DFT results

crystal & symmetry & case & theory & remark & result & experimental value \\
\hline
niobium oxytriiodide (NbOI$_{3}$) & C2 & - & r2SCAN+rVV10 & - & bulk modulus 17 GPa & - \\
MoTeSe & P31c & - & rev-vdW-DF2 & - & net magnetic moment μ 0.00 Bohr magnetons per atom & - \\
K16Sr2Mg9NF35 & Imm2 & - & r2SCAN+rVV10 & - & bulk modulus 58 GPa & - \\
BaPbScTaO6 & R3m & (11-20) surface & r2SCAN & - & surface formation energy 1.31 J/m^2 & - \\
MgAs$_{2}$ & I4$_{1}$22 & - & HSE06 & - & computed direct gap E$_{g}$^dir 1.50 eV; computed band-gap energy (incl. SOC) 1.47 eV & - \\
ZnIn2SiN4 & Pmn21 & (110) surface & the study of adsorption in HSE06 (starting from r2SCAN's structures) & - & DFT-HSE06 adsorption energy of atomic oxygen 2.13 eV; DFT-HSE06 adsorption energy of atomic sulfur -0.73 eV; difference in adsorption energies (O minus S) at the HSE06 level 2.86 eV & - \\
Ta$_{4}$RePt$_{2}$(001) & I4/mmm & - & PBEsol & - & workfunction 5.21 eV & - \\
Ni$_{3}$CuZn$_{4}$(104) & P4/mmm & spin-unpolarized & r2SCAN & - & surface formation energy 1.55 J/m^2 & - \\
ordered Hf$_{0.5}$Ti$_{0.5}$O$_{2}$ & I4$_{1}$/amd & - & r2SCAN & - & bulk modulus 212 GPa & Hf0.5Ti0.5O2 (columbite-type (alpha-PbO2), disordered cations, Pbcn): bulk modulus 147 GPa (ceramic, 300 K, high-pressure x-ray diffraction) \\
CoAsP & P21/c & - & r2SCAN & - & net magnetic moment μ 0.00 Bohr magnetons per atom & - \\
TlIn$_{18}$Sb$_{5}$S$_{36}$(100) & Pm & - & r2SCAN & may be polar & surface formation energy 0.29 J/m^2 & - \\
Li4Mg2Mn2Sc3AlO12 & C2 & compare: mixture & BEEF-vdW against the same mixture relaxed again & - & BEEF-vdW energy relative to the mixture of competing phases 41 meV/atom & - \\
HgRh$_{2}$S$_{4}$ & Fd$\bar{3}$m & - & G0W0 with spin-orbit coupling & - & computed E$_{gap}$ 1.31 eV & - \\
Fe$_{22}$GaB$_{6}$(110) & F$\bar{4}$3m & - & r2SCAN & - & surface formation energy 2.50 J/m^2 & - \\
Li$_{3}$Mg$_{2}$NbO$_{6}$ & Fddd & - & r2SCAN & - & cell volume per atom 9.2 Å³ per atom & - \\
Zr$_{3}$NbP$_{8}$ & Pm & - & r2SCAN & - & net magnetic moment μ 0.00 Bohr magnetons per atom & - \\
Sc$_{2}$ZrO$_{5}$ & C2/c & - & r2SCAN & - & net magnetic moment μ 0.00 Bohr magnetons per atom & - \\
Ca$_{2}$MgPd$_{2}$ & Immm & - & r2SCAN & - & net magnetic moment μ 0.00 Bohr magnetons per atom & - \\
KLiAu & P4/nmm & - & r2SCAN & - & bulk modulus 16 GPa & - \\
Cd5Zn(OH)S5Cl & Cm & - & HSE06+D3 & - & formation enthalpy -0.85 eV per atom & - \\
Li2HfGeO5 & P4/nmm & - & a fit to the RPA's screening (on r2SCAN's bands) & - & range-separation parameter of the model dielectric function 1.38 Å⁻¹ & - \\
Y$_{3}$MgN & Pm$\bar{3}$m & - & r2SCAN & - & formation enthalpy -0.83 eV per atom & - \\
MgCoPt2 & P4/mmm & - & r2SCAN & - & cell volume per atom 14.4 Å³ per atom & - \\
Zr$_{2}$Bi$_{2}$N & P$\bar{3}$m1 & - & r2SCAN & - & formation enthalpy -0.92 eV per atom & - \\
ScZr$_{2}$N$_{4}$(110) & I$\bar{4}$2d & - & r2SCAN & - & surface formation energy 0.99 J/m^2 & - \\
HfSb$_{2}$O$_{7}$ & C2/c & - & r2SCAN & - & ρ$_{calc}$ 7.50 g/cc; energy relative to the most stable decomposition products 24 meV/atom; cohesive energy of the solid 5.24 eV per atom & - \\
lithium orthotitanate (Li$_{4}$TiO$_{4}$) & Cmcm & - & HSE06 & - & computed direct gap E$_{g}$^dir 6.54 eV & - \\
AgCuMgSiTe$_{4}$ & I$\bar{4}$ & carriers: holes & HSE06 & - & minimum effective mass of holes over all directions at the HSE06 level 0.37 mₑ; m$_{h}$* in the heaviest direction (HSE06) 0.57 mₑ; assured DOS mass m$_{d}$* for holes from HSE06 0.44 mₑ; valence-band N$_{v}$*K* at the HSE06 level 0.9; assured hole complexity factor calculated with the HSE06 hybrid functional 0.9; minimum same-k energy spacing between the topmost valence band and the next near the valence band maximum in HSE06 0.06 eV & - \\
Sr24YSi7O8 & Pm & - & r2SCAN+rVV10 & - & cell volume per atom 26.1 Å³ per atom & - \\
Cu11Au7Si2 & Cm & (22-3) surface & r2SCAN & - & surface formation energy 1.22 J/m^2 & - \\
La$_{4}$PdCu$_{2}$Si$_{3}$HCl & R3m & - & PBEsol & - & net magnetic moment μ 0.00 Bohr magnetons per atom & - \\
MgAu2HfO4 & C2/c & - & a hybrid's calculation of manganese's light (HSE06 ΔSCF on r2SCAN+U's structure, scaled to measurement) & - & Mn²⁺ emission energy 1.63 eV & - \\